DFT results

rhombohedral BaCaTi2O6 (R3m)
functional: MS2
calculated minimum direct energy gap: 2.639 eV

tetragonal HfZrO4 (P-4m2), biaxial ε∥ = -1.2%, (001) plane
functional: PBEsol
calculated minimum direct energy gap: 4.400 eV

orthorhombic ScIn2GaN4 (Cmmm), ε_[001] = +1.5%, uniaxial
functional: PBE
calculated minimum direct energy gap: 0.435 eV

orthorhombic CaCO3 (Pnma), under biaxial strain of +2% in the (010) plane, other dimensions fixed
functional: r2SCAN
calculated minimum direct energy gap: 5.316 eV

SnGeSe2 (Pm), +2.4% shear strain between [001] and [010]
functional: PBEsol0
remark: doubtful: the step to a band edge, which was taken from another method's bands, may not hold here
calculated minimum direct energy gap: 1.074 eV

HfGe3O8 (Pm)
functional: SCAN
calculated minimum direct energy gap: 3.914 eV

tetragonal CdSnO2 (P4mm)
functional: PBEsol+D3
calculated minimum direct energy gap: 0.946 eV

trigonal Cd4Hg2SSe5 (P3m1), biaxial ε∥ = +0.8%, (11-20) plane
functional: HSE06+D3(BJ)
calculated minimum direct energy gap: 0.655 eV

tetragonal ZrO2, biaxial ε∥ = +3.6%, (001) plane
functional: GW (G0W0@PBE)
calculated minimum direct energy gap: 4.829 eV
lab value: ZrO2 (tetragonal, P42/nmc): smallest direct gap = 5.87 eV (film, nanostructure, 5 nm layers in Al2O3 nanolaminate, Al2O3 absorption subtracted, optical transmission and reflection)

rhombohedral Zr3Si3N8 (R3), constrained to the Ge3Si3N8 lattice
functional: revPBE
calculated minimum direct energy gap: 1.730 eV

rock-salt NaBr, biaxial ε∥ = +4.5%, (001) plane
functional: HSE06
calculated minimum direct energy gap: 5.206 eV
lab value: unstrained NaBr (Fm-3m): band gap = 7.1 eV

InGaAl2N4 (P-42m), +1.6% uniaxial strain along [001], other dimensions held
functional: HSE06@PBE
calculated minimum direct energy gap: 2.989 eV

tetragonal Pb2TiSnO6 (P4/mmm)
functional: r2SCAN+rVV10
calculated minimum direct energy gap: 2.182 eV

cubic NaSbF6 (Fm-3m)
functional: HSE06
calculated minimum direct energy gap: 7.344 eV

hexagonal WMoSe2Te2 (P-6m2), biaxial ε∥ = -1.2%, (0001) plane
functional: PBEsol0
calculated minimum direct energy gap: 2.146 eV

tetragonal Sr2TiSnO6 (P4/mmm)
functional: HSE06
calculated minimum direct energy gap: 4.611 eV